Computed values

| formula | symmetry | case | method | calculated minimum vertical band gap [eV] | measured |
|---|---|---|---|---|---|
| B3Sb2As | Imm2 | - | HSE06+D3(BJ) | 1.931 | - |
| Al2PAs | R3m | +3% uniaxial strain along [0001] | HSE06@PBE | 2.715 | - |
| Cs2I6PbSn | P4/mmm, tetragonal | - | rSCAN | 0.811 | CsPb0.5Sn0.5I3 (alloy, Pnma): band gap = 1.34 eV (film, optical absorption) |
| Al3GaMg2O8 | C2/m, monoclinic | - | DFT (r2SCAN) | 4.555 | - |